Simulation summary

compound, symmetry, system, functional, result, observed
LiB2O2N, "I-4m2, no. 119", -, r²SCAN, energy of formation -2.03 eV per atom, -
V2RuAg, P4/mmm, -, r²SCAN, density 8.89 g/cm³; energy above competing phases 183 meV/atom; cohesive energy 4.72 eV/atom; states at Fermi level 0.68 per eV per atom, -
copper orthoborate, "C2/m, no. 12", -, r2SCAN+U, volume 11.7 Å³ per atom, Cu3(BO3)2 (P-1): volume = 10.25 Å³/atom (diffraction)
Bi5Pd4Y3Sr, "P-4m2, no. 115", spin polarization neglected, r²SCAN, volume 27.1 Å³ per atom, -
TaVGe2, Pbam, no spin, r²SCAN, volume 15.8 Å³ per atom, -
Fe3Bi2O7 (11-1) surface, "P21, no. 4", -, r2SCAN+rVV10, surface energy 0.88 J/m², -
Cu2SeO6, P-1, -, r2SCAN+U, volume 11.9 Å³ per atom, -
Ti2GeO2, "Immm, no. 71", -, r²SCAN, energy of formation -2.13 eV per atom, -